Th$_2$Mn$_{12}$P$_7$ (space group P$\bar{6}$, #174), (10$\bar{1}$0) face by RPBE → adsorption energy of N by RPBE -1.71 eV
CsPrHgSe$_3$ (space group Cmcm, #63) by HSE06+D3 → volume 31.2 Å³ per atom [measured: volume 31.99 Å³/atom (153 K, diffraction)]
Cd$_4$ZnS$_5$ (space group R3m, #160), gap: HSE06, wavelength: 589, thickness: 500 by an independent-particle absorption spectrum (r²SCAN, shifted to HSE06's gap) → theoretical height of the onset of absorption above the band gap 0.04 eV, refractive index at 589 nm 2.48, birefringence at 589 nm 0.004
γ-Nb4N3 (space group I4/mmm), (101) surface by LDA → surface energy 2.90 J/m²
Zr$_3$Al$_4$C$_6$ (space group R$\bar{3}$m, #166) by r²SCAN → shear modulus 143 GPa, Young's modulus 346 GPa
Si2S (space group Cmcm), (010) surface by r²SCAN+rVV10 → ionization potential 5.31 eV
molybdenum, no spin by r²SCAN → formation energy 0.00 eV per atom
Bi2NiO6 (space group P42/mnm), (110) surface by r²SCAN+U+rVV10 → ionization potential 6.91 eV
Ag$_2$MoBr$_6$ (space group R$\bar{3}$, #148) by HSE06 → theoretical band gap 0.30 eV
calcite-type indium borate by r²SCAN → density 5.50 g/cm³, energy above competing phases -90 meV/atom, cohesive energy 5.71 eV/atom
Hf$_2$GaC (space group P6$_3$/mmc, #194), (10$\bar{1}$1) face by r²SCAN → surface energy 2.19 J/m²
Sn$_2$Nb$_2$O$_7$ (space group C2/m, #12) by a learned potential, harmonic, on a structure that the potential relaxed and DFT didn't → lowest optical phonon at Γ (negative if imaginary) by a learned potential 55 cm⁻¹, highest phonon at Γ without the LO shift by a learned potential 834 cm⁻¹, lowest phonon among the waves that double the cell (negative if imaginary) by a learned potential 16 cm⁻¹, most imaginary phonon (negative, or 0 if there is none) by a learned potential 0 cm⁻¹, top of the phonon spectrum by a learned potential 881 cm⁻¹, mean phonon frequency by a learned potential 320 cm⁻¹